{"formula": "orthorhombic Cu2S2Se2SiZn", "sg": "Pmn2_1", "xc": "DFT (r2SCAN)", "volume [Å³/atom]": 19.5}
{"formula": "tetragonal Nb2Te", "sg": "P4/nmm", "xc": "r2SCAN+rVV10", "volume [Å³/atom]": 21.6}
{"formula": "monoclinic As2O10Te2W", "sg": "C2/c", "xc": "r2SCAN+rVV10", "volume [Å³/atom]": 13.3}
{"formula": "trigonal Al4Ga2O9", "sg": "P-3c1", "xc": "DFT (r2SCAN)", "volume [Å³/atom]": 8.9}
{"formula": "triclinic Ba2O18Ru7", "sg": "P-1", "xc": "r2SCAN+U", "volume [Å³/atom]": 12.2}
{"formula": "LuPt2Ge", "sg": "Pnma", "xc": "DFT (r2SCAN)", "volume [Å³/atom]": 17.6}
{"formula": "orthorhombic Cs2P2Si", "sg": "Ibam", "xc": "DFT (r2SCAN)", "volume [Å³/atom]": 33.4, "measured": "volume = 32.66 Å³/atom (diffraction)"}
{"formula": "monoclinic C4O2Zr9", "sg": "C2/m", "xc": "DFT (r2SCAN)", "volume [Å³/atom]": 15.2}
{"formula": "tetragonal HNTi4", "sg": "I4_1md", "xc": "DFT (r2SCAN)", "volume [Å³/atom]": 12.4}
{"formula": "PdAu2Ga3", "sg": "P21/m", "xc": "DFT (r2SCAN)", "volume [Å³/atom]": 17.0}
{"formula": "monoclinic MgO3Rh", "sg": "P2_1/m", "xc": "DFT (r2SCAN)", "volume [Å³/atom]": 10.7}
{"formula": "CHf2Se MAX phase", "xc": "DFT (r2SCAN)", "volume [Å³/atom]": 15.8}
{"formula": "monoclinic C3V2Zr2", "sg": "C2/m", "xc": "DFT (r2SCAN)", "volume [Å³/atom]": 12.4}
{"formula": "orthorhombic Co3LaSi2", "sg": "Imma", "xc": "DFT (r2SCAN)", "volume [Å³/atom]": 14.1}
{"formula": "orthorhombic GaLaTe2", "sg": "Pmc2_1", "xc": "r2SCAN+rVV10", "volume [Å³/atom]": 30.5}
{"formula": "B2 HgMg", "xc": "DFT (r2SCAN)", "volume [Å³/atom]": 20.5, "measured": "volume = 20.35 Å³/atom (diffraction)"}